| Compound | Symmetry | Case | experiment | Theory | Theoretical E_gap [eV] |
|---|---|---|---|---|---|
| Be2ZnF6 | C222 | +2.4% biaxial strain in the (001) plane, other dimensions held | - | HSE06@PBE | 8.36 |
| AlNaSTe | Pmm2, no. 25 | - | - | TPSS | 0.51 |
| ordered In0.5Al0.5P | P-4m2, no. 115 | ε_[001] = +2%, uniaxial | In0.5Al0.5P (alloy, F-43m): smallest direct gap = 2.69 eV (film, 5 K) | HSE06 | 2.23 |
| C5Si | P3m1, no. 156 | - | - | HSE06 | 2.65 |
| Pd6HfGe3Si3 | P-6m2, no. 187 | - | - | PBEsol | 0.00 |
| FeNi2Co | P4/mmm, no. 123 | - | - | PBE | 0.00 |
| ordered MoS0.5Se1.5 | P-6m2, no. 187 | -0.5% equibiaxial strain in (0001) | - | PBE+D3(BJ) | 0.40 |
| AlIn5N6 | Cm, no. 8 | - | - | HSE06 | 1.20 |
| AlSb | F-43m | - | band gap = 1.6 eV (sphalerite, 298 K) | LDA | 1.16 |
| Nb2V2CN3 | Cmmm | - | - | r²SCAN | 0.00 |
| CoFeMo4B4 | P4/m, no. 83 | -1% equibiaxial strain in (110) | - | r²SCAN+rVV10 | 0.00 |
| Cu2O | Pn-3m, no. 224 | +1.2% equibiaxial strain in (001) | unstrained Cu2O (Pn-3m): band gap = 2.17 eV | HSE03 | 1.77 |